Simulation summary

Calculations on La₂InTe (lanthanum indium telluride) (P2/m) with PBEsol yield a cell volume per atom of 33.1 Å³ per atom.
Calculations on Na₃Ca₃Sb₂Bi (P6̄2m) with PBEsol yield a cell volume per atom of 28.7 Å³ per atom.
Calculations on HfZrTaNbSn₂ (Aem2) with PET-OMAD-S (machine-learned potential) yield a cell volume per atom of 20.6 Å³ per atom.
Calculations on the La-Au compound La₃Au₂ (P4/mbm) with HSE06 yield a cell volume per atom of 29.6 Å³ per atom.
With PBEsol, we obtain for CaMgCu₂P₂ (calcium magnesium copper phosphide) (P3̄m1) a cell volume per atom of 16.3 Å³ per atom.
With r2SCAN+D3(BJ), we obtain for CuAgSbO₃ (Pc) (at 5 GPa) a cell volume per atom of 12.4 Å³ per atom.
Calculations on Zn2MgSi2O7 (P-421m) with PBEsol yield a cell volume per atom of 11.9 Å³ per atom.
With PET-OMat-S (machine-learned potential), we obtain for Hf₃CN₂ (C2/m) (C2/m order with 44% unlike pairs) a cell volume per atom of 12.0 Å³ per atom.
With GFN1-xTB (tight binding), we obtain for Si₂C₃ (R3m) (at 6 GPa) (remark: doubtful: it relaxed to a cell whose proportions differ from the given one's by over 8%) a cell volume per atom of 10.0 Å³ per atom.
With PBEsol, we obtain for the Ta-Cu compound Ta₉Cu (Cmmm) a cell volume per atom of 17.1 Å³ per atom.
Calculations on Li8Ge (I4/mmm) with mBEEF yield a cell volume per atom of 16.9 Å³ per atom.
Experimentally, unstrained HfSiO4 (I41/amd) has a volume of 10.73 Å³/atom (diffraction). Calculations on HfSiO4 (Cmmm) (-1.2% biaxial strain in the (010) plane) with r2SCAN yield a cell volume per atom of 9.9 Å³ per atom.